Computed values

Task: estimate the r²SCAN result for Sc₇U₂S₁₀ (Pm).
Answer: largest local moment 2.33 μ_B, magnetic polarization J 0.00 T, Fermi-level spin polarization magnitude 0.0 % and lowest energy among non-FM spin configurations, referenced to FM -15 meV per magnetic atom

Q: What does r²SCAN give for Ca2RuSi2 (C2/m)?
A: The formation energy is -0.6 eV per atom.

Task: estimate the r2SCAN+rVV10 result for TlAuSe₃ (C2/c).
Answer: cell volume per atom 27 A^3/atom

Task: estimate the r2SCAN+rVV10 result for TlBiSe₂ (P6₃/mmc).
Answer: E_compound − E_competing phases -57 meV/atom

In experiments on Na2SnS3 (α (low-temperature), monoclinic, C2/c), the density is 3.39 g/cm³ (experimental density).
Task: estimate the GGA-PBE result for Na₂SnS₃ (C2/m).
Answer: density 3.29 g cm⁻³, E_compound − E_competing phases -25 meV/atom and cohesion energy 3.28 eV per atom

Q: What does GGA-PBE give for CuMn₂B₃O₁₂ (C2)?
A: The formation energy is -1.6 eV per atom.

Task: estimate the r²SCAN result for Lu₃O₄I (P4/mmm).
Answer: total magnetic moment per atom 0.0 μB/atom

Q: What does r2SCAN+rVV10 give for LiCaBi (Pnma)?
A: The density is 5.53 g cm⁻³, the E_compound − E_competing phases is -85 meV/atom and the cohesion energy is 3.10 eV per atom.

Task: estimate the a calculation of effective masses (r2SCAN on HSE06's structure, without spin-orbit coupling) result for GeO₂ (I4̄m2).
Answer: minimum eigenvalue of the hole effective-mass tensor 16.54 m0, maximum eigenvalue of the hole effective-mass tensor 22.68 m0, density of states effective mass of holes mdh 13.80 m0, energy separation to the next band at the valence band maximum 0.08 eV and minimum VB1–VB2 splitting over states near the VBM 0.00 eV

Q: What does r²SCAN give for Li₄Ba₃Si₂N₆ (C2/m)?
A: The total magnetic moment per atom is 0.0 μB/atom.

Q: What does GGA-PBE give for ZrNbMoB₇ (R3̄m)?
A: The total magnetic moment per atom is 0.0 μB/atom.

Q: What does r²SCAN give for K₃Pd₂F₁₂ (P4̄m2)?
A: The total magnetic moment per atom is 0.1 μB/atom.

Task: estimate the a learned potential, Reuss's bound at 300 K, on a structure that the potential relaxed and DFT didn't result for Sm₂WSiO₈ (I4̄m2).
Answer: KR (300 K, MLIP) 135.9 GPa

Q: What does r2SCAN+D4 give for Cu₃Si₂Te₂O₁₃ (P1̄)?
A: The density is 3.86 g cm⁻³.

Task: estimate the an optimally tuned hybrid (PBE-based, with a spin-orbit correction) result for Cs₂LiAl₃F₁₂ (R3̄m).
Answer: calculated difference between the minimum direct gap and the fundamental gap with the optimally tuned hybrid functional 0.00 eV

When CrSi2 (P6422) is measured, the volume is 12.02 Å³/atom (diffraction).
Task: estimate the GGA-PBE result for CrSi2 (Fddd).
Answer: cell volume per atom 12 A^3/atom

Q: What does r2SCAN+U fit to orders, Monte Carlo give for KPdCrF6 (Imma)?
A: The TC from Jij fitted to energies of spin configurations is 63 K.

Q: What does r2SCAN+rVV10 give for PbFeSbBr7 (P-1)?
A: The calculated min. direct gap is 0.87 eV.

Task: estimate the r²SCAN result for KCo₂Te₂ (I4/mmm).
Answer: calculated bandgap energy 0.0 eV

Q: What does r²SCAN give for Mg₃IrO₆ (R3̄)?
A: The largest local moment is 1.18 μ_B, the magnetic polarization J is 0.00 T and the lowest energy among non-FM spin configurations, referenced to FM is -60 meV per magnetic atom.

Q: What does r2SCAN, on the structure from r2SCAN+rVV10 give for Hg₂O (P1̄)?
A: The high-frequency dielectric constant calculated with r2SCAN is 9.93.

Task: estimate the r2SCAN+U result for Co₃Mn₇O₁₆ (Pm) (remark: the magnetic order is undecided).
Answer: magnetic polarization J 0.00 T and lowest energy among non-FM spin configurations, referenced to FM -32 meV per magnetic atom

Task: estimate the GGA-PBE result for Na₂PtP₂ (Cmcm).
Answer: calculated bandgap energy 0.0 eV

Q: What does r²SCAN give for Li₂BeF₄ (Pmn2₁)?
A: The density is 2.30 g cm⁻³, the E_compound − E_competing phases is 60 meV/atom and the cohesion energy is 4.77 eV per atom.

Q: What does r²SCAN give for Li₄Ta₂S₇ (C2/m)?
A: The cell volume per atom is 19 A^3/atom.

Task: estimate the r²SCAN result for NiAg₇OF (P3̄m1).
Answer: density 9.24 g cm⁻³, E_compound − E_competing phases 52 meV/atom, cohesion energy 3.29 eV per atom and DOS at the Fermi level 0.19 per eV per atom

Q: What does r2SCAN+U give for Mn₄NF₅ (C2)?
A: The largest local moment is 3.99 μ_B, the magnetic polarization J is 0.00 T and the lowest energy among non-FM spin configurations, referenced to FM is -85 meV per magnetic atom.

Q: What does HSE give for ThCl₂F₂ (I4₁/amd)?
A: The calculated bandgap energy is 5.8 eV.

Q: What does r²SCAN give for AgGaSiTe4 (I-4)?
A: The cell volume per atom is 31 A^3/atom.

Task: estimate the PBEsol+DMFT at 600 K with a fixed double counting result for Ni₉H (P3̄m1) (double counting: fixed, kelvin: 600).
Answer: proportion of states on the magnetic ions at the poorer edge of the DMFT band gap, defined as 0 if the gap is absent or set by a broad band 0.0 %

Q: What does r2SCAN+rVV10 give for Rb₂Te₂ (P4/mbm)?
A: The total magnetic moment per atom is 0.0 μB/atom.

Q: What does r2SCAN+rVV10 give for K₂Pb₂TeSe₂ (C2/c)?
A: The cell volume per atom is 37 A^3/atom.